DFT results

According to DFT-LDA, HfZrTi2Te8 (hafnium zirconium titanium telluride) in P2/m has a density of states within about 0.4 eV of the Fermi level of 0.465 states/eV per atom.

At the r²SCAN-L level, Sc7Ge2Te2 in Imm2 (+1.5% axial strain in the [001] direction) shows a computed band gap of 0.0 eV.

At the r2SCAN meta-GGA level, the Sr-Cu-Sn compound SrCu4Sn2 in I4/mcm ((001) in-plane biaxial strain of +1.2%) shows a volume of 19 Å³/atom.

At the DFT (PBEsol) level, RbPrS2 (rubidium praseodymium sulfide) in R-3m ((0001) in-plane biaxial strain of -0.75%) shows a density of states within about 0.2 eV of the Fermi level of 2.054 states/eV per atom, a mean Fermi velocity of 0.440 10⁵ m/s, a spin polarisation near the Fermi level of 100 %, a largest spin moment on one atom of 1.902 μB, an energy relative to the unstrained cell of 0.771 meV/atom and a mean in-plane stress, positive in tension of -0.637 GPa.

According to TM, Fe6GaGe (iron gallium germanide) in P4/mmm has a density of states within about 0.2 eV of the Fermi level of 0.416 states/eV per atom, a spin polarisation near the Fermi level of -54.97 % and a largest spin moment on one atom of 2.341 μB.

According to rev-vdW-DF2, β-PbO in Pbcm (+3.6% biaxial strain in the (100) plane) (remark: doubtful: two programs disagree under rev-vdW-DF2) has an energy relative to the unstrained cell of 11.99 meV/atom.

According to HSE06 hybrid DFT, InAl3P4 in Amm2 (+2% biaxial strain in the (100) plane) has a computed band gap of 1.9 eV.

As measured, Ba2NiWO6 (Fm-3m) has a volume of 13.11 Å³/atom (diffraction). According to SevenNet-l3i5 (machine-learned potential), double perovskite barium nickel tungstate has a volume of 14 Å³/atom.

At the PBEsol+SOC level, the U-Pt compound UPt2 in Cmcm (remark: doubtful) shows a density of states within about 0.2 eV of the Fermi level of 1.882 states/eV per atom, a largest spin moment on one atom of 0.718 μB and a largest orbital moment on one atom, in size of 1.167 μB.

At the DFT (PBEsol) level, RbCr5S8 (rubidium chromium sulfide) in C2/m ((001) in-plane biaxial strain of +1%) shows a largest spin moment on one atom of 2.656 μB, an energy relative to the unstrained cell of 1.496 meV/atom and a mean in-plane stress, positive in tension of 1.316 GPa.

At the PET-MAD-S 1.6 (machine-learned potential) level, Ge2SnTe4 in C2/m shows an energy of formation of 0.0 eV/atom.

According to DFT (PBEsol), CoPdNi4 in C2/m (-1.5% uniaxial strain along [100]) has a density of states within about 0.2 eV of the Fermi level of 1.375 states/eV per atom, a spin polarisation near the Fermi level of -76.75 %, a largest spin moment on one atom of 1.819 μB, an energy relative to the unstrained cell of 1.411 meV/atom and a uniaxial stress, positive in tension of -2.483 GPa.